Computed values

r²SCAN+D3(BJ) run on Zr3MoS4Se2Te2 in P1 finished: mean Zr–neighbor distance (6 nearest neighbors) = 2.678 Å
r²SCAN0 run on ScVO4 in Cmcm, on the lattice of AlVO4 finished: theoretical VBM–CBM gap = 5.36 eV; vs experiment: unstrained ScVO4 (I41/amd): optical gap = 3.49 eV (77 K, lowest band of the luminescence excitation spectrum)
DFT (PBEsol) run on NaIrS2 in P-3m1 finished: single-crystal elastic constant C13 = 40.83 GPa, single-crystal elastic constant C33 = 97.01 GPa, single-crystal elastic constant C44 = 26.97 GPa, Poisson's ratio ν_H in the Hill approximation = 0.280, polycrystalline longitudinal sound velocity = 4.496 km s⁻¹, speed of sound (shear waves, polycrystal) = 2.486 km s⁻¹
MACE-MPA-0 (machine-learned potential) run on NaCuC2 in P4/mmm finished: atomic volume = 17.7 Å³/atom
DFT (r2SCAN) run on GaAl3P2Sb2 in P-4m2, +1% uniaxial strain along [001] (remark: doubtful) finished: ε(0) = 11.7
DFT (LDA) run on Pb3SiO6 in R-3 finished: theoretical VBM–CBM gap = 0.60 eV
r²SCAN+D4 run on AgCd2InO4 in I-42m finished: atomic volume = 16.1 Å³/atom
DFT (r2SCAN) run on HgZn3Se3Te in P3m1 finished: heat of formation = -0.59 eV per atom